Calculated properties

compound & space group & case & functional & result & measured \\
\hline
orthorhombic ZrMo2NbN4 & Cmmm, #65 & - & PET-MAD-S 1.6 (machine-learned potential) & average volume per atom 10.8 Å3/atom & - \\
trigonal Al3P2As & P3m1, #156 & - & HSE06 & calculated lowest direct bandgap 3.143 eV & - \\
rhombohedral Ti4CrFe2Ni & R3m, #160 & - & GGA-PBEsol & electronic density of states near the Fermi level (within about 0.2 eV) 0.753 states/eV per atom & - \\
BiSb3Se3Te3 & - & nanosheet, +3% uniaxial strain in its plane, at right angles to a shortest lattice vector & PBE+D3(BJ) & calculated lowest direct bandgap 1.038 eV & - \\
monoclinic SnPbO2 & Cm, #8 & - & rev-vdW-DF2 & heat of formation -1.27 eV atom⁻¹ & - \\
Pb3ZrSn2O9 & P-3m1 & - & GGA-PBE & lowest zone-centre optic mode frequency (negative when imaginary) -118.2 1/cm & - \\
orthorhombic MoSb2 & Pnnm, #58 & - & SCAN & electronic density of states near the Fermi level (within about 0.2 eV) 0.717 states/eV per atom & - \\
shandite-type Co3Sn2S2 & - & +0.5% biaxial strain in the (0001) plane & MACE-MPA-0 (machine-learned potential) & average volume per atom 15.6 Å3/atom & unstrained Co3Sn2S2 (R-3m): volume 15.54 Å³/atom (diffraction) \\